Computed values

Q: What does GLLB-SC give for a nanosheet of ordered W0.5Mo0.5Se2 (uniaxial Δa/a0 = +0.75%, with a the shortest lattice vector)?
A: The hole effective mass (harmonic mean over directions) is 0.529 m0.

Experiment gives LiNbO3 (R3c) a volume of 10.62 Å³/atom (293 K, diffraction).
Q: What does PBEsol give for rhombohedral LiNbO3 (space group R3c)?
A: The average volume per atom is 10.5 Å^3/atom.

Task: estimate the PBE+D3(BJ) result for ZrSnS2Se2 (space group P2/m).
Answer: average volume per atom 23.5 Å^3/atom

Q: What does PET-MAD-S 1.6 (machine-learned potential) give for ordered Ge0.5Si2.5N4 (space group Pm)?
A: The average volume per atom is 10.7 Å^3/atom.

As measured, unstrained GeO2 (hexagonal, quartz type, P3121) has a band gap of 6.6 eV.
Q: What does PBE0@PBE give for alpha-quartz GeO2 (-0.75% (11-20) biaxial strain)?
A: The theoretical band gap Eg is 5.83 eV.

Q: What does PBEsol give for ordered Na0.5Li0.5TiO2 (space group C2/m) (-2% (001) biaxial strain)?
A: The unit-cell edge length a is 10.39 Å, the lattice constant b is 2.862 Å, the lattice constant c is 5.122 Å, the theoretical density is 4.183 g cm⁻³, the mean nearest-neighbour (NN) spacing is 2.055 Å and the shortest bond length from O to its first coordination sphere is 2.012 Å.

Task: estimate the PET-OMat-S (machine-learned potential) result for CuPt-ordered InAlP2 (space group R3m).
Answer: energy relative to the ordered P-4m2 structure 15.97 meV/atom

Task: estimate the PBEsol result for YAl3O6 (space group R3).
Answer: electron effective mass m* 0.43 m0

Q: What does PBEsol give for ordered Pt2Ge0.5Si0.5 (space group Pmc2_1)?
A: The electronic density of states near the Fermi level (within about 0.4 eV) is 0.212 states/eV per atom.

Q: What does PBE give for half-Heusler NbCoSb (space group F-43m)?
A: The average volume per atom is 17.8 Å^3/atom.

Q: What does EAM (force field) give for tetra-auricupride (AuCu)?
A: The minimum optical phonon frequency ω_min at the Γ point (imaginary modes negative) is 148.2 cm⁻¹.

Task: estimate the PBEsol result for ordered Ga0.75Al0.25As0.75Sb0.25 (space group P3m1).
Answer: average volume per atom 24.3 Å^3/atom

Task: estimate the PET-MAD-S 1.6 (machine-learned potential) result for LiPb2O6I (space group Fm-3m).
Answer: average volume per atom 12.8 Å^3/atom

Q: What does r²SCAN+rVV10 give for LuGa2AlO6 (space group R3) (remark: doubtful: it includes the strain energy of another functional's geometry)?
A: The ΔHf is -2.92 eV/atom.

Task: estimate the PBE+D4 result for GaB2N2Sb (space group Cm).
Answer: electron effective mass m* 0.16 m0

Task: estimate the SCAN result for HfMo2N3 (space group Cm) (remark: doubtful: it includes the strain energy of another functional's geometry).
Answer: ΔHf -0.90 eV/atom

Task: estimate the r²SCAN result for ScCu2GaO4 (space group C2/m) (remark: doubtful).
Answer: hole effective mass (harmonic mean over directions) 3.972 m0

Task: estimate the PBEsol result for a nanosheet of ordered BiBr0.5I0.5Cl2 (remark: doubtful).
Answer: VBM depth below vacuum 7.27 eV

Experimentally, SrCoO3 (Pm-3m) has a volume of 11.23 Å³/atom (diffraction).
Task: estimate the vdW-DF-C09 result for cubic perovskite SrCoO3 (space group Pm-3m).
Answer: average volume per atom 10.8 Å^3/atom

Q: What does PBEsol give for TaAl (space group Cmmm)?
A: The electronic density of states near the Fermi level (within about 0.2 eV) is 0.362 states/eV per atom, the average Fermi velocity is 5.663 10⁵ m/s, the VRH shear modulus G is 72.23 GPa, the aggregate Young's modulus Y (VRH) is 189.3 GPa, the isotropic Poisson ratio (VRH) is 0.311 and the longitudinal acoustic velocity (polycrystalline average) is 4.993 km/s.

As measured, Sb (R-3m) has a Young's modulus of 77.759 GPa. As measured, Sb (trigonal, R-3m) has a shear modulus of 20 GPa.
Q: What does PBEsol give for Sb (space group Pm-3m)?
A: The average Fermi velocity is 16.20 10⁵ m/s, the VRH shear modulus G is 25.76 GPa, the aggregate Young's modulus Y (VRH) is 68.17 GPa, the elastic stiffness coefficient c11 is 157.0 GPa, the elastic stiffness coefficient c12 is 17.94 GPa and the elastic stiffness coefficient c44 is 11.26 GPa.

Q: What does rVV10 give for Lu2Ge2O5 (space group P-3m1)?
A: The minimum optical phonon frequency ω_min at the Γ point (imaginary modes negative) is -174.5 cm⁻¹.

Q: What does PBE give for elpasolite-type Cs2AgInF6 (ε_[001] = -1.5%, uniaxial)?
A: The electron effective mass m* is 0.44 m0.

Q: What does rev-vdW-DF2 give for a nanosheet of GeSb2Se4 (in-plane strain: +1.2%, biaxial)?
A: The strain energy per atom is 1.813 meV/atom and the avg. in-plane σ2D (tension > 0) is 1.195 N/m.

Task: estimate the r²SCAN result for tetragonal SrTiO3 (space group I4/mcm) (ε_[001] = +2%, uniaxial).
Answer: strain energy per atom 3.788 meV/atom and uniaxial tensile stress (negative in compression) 4.974 GPa

Task: estimate the HSE06@PBE result for a nanosheet of PbSe (in-plane strain: +4.8%, biaxial).
Answer: VBM depth below vacuum 5.16 eV

Task: estimate the rev-vdW-DF2 result for GeBi2Sb2I2 (space group R-3m).
Answer: hole effective mass (harmonic mean over directions) 0.065 m0

Q: What does HSEsol give for Hf3S4Se2 (space group P-3m1)?
A: The theoretical band gap Eg is 0.72 eV.

Task: estimate the PBEsol result for InAl2As3 (space group C222) (-1.6% uniaxial strain along [010]).
Answer: unit-cell edge length a 5.844 Å, lattice constant b 17.14 Å, lattice constant c 5.842 Å, theoretical density 4.468 g cm⁻³, mean nearest-neighbour (NN) spacing 2.487 Å and shortest bond length from Al to its first coordination sphere 2.459 Å

Q: What does GFN1-xTB (tight binding) give for Ga2AlP3 (space group I-4m2) (+1% biaxial strain in the (110) plane)?
A: The average volume per atom is 22.3 Å^3/atom.

Q: What does PET-OMat-S (machine-learned potential) give for CoNi2Sn6 (space group I4/mmm)?
A: The elastic stiffness coefficient c44 is 21.84 GPa, the isotropic Poisson ratio (VRH) is 0.337, the longitudinal acoustic velocity (polycrystalline average) is 3.817 km/s, the isotropic aggregate VS is 1.894 km/s and the Debye temperature from elastic constants is 231.8 K.

Q: What does HSE06@PBE give for Mg6O5S (space group P2/m)?
A: The theoretical band gap Eg is 3.21 eV.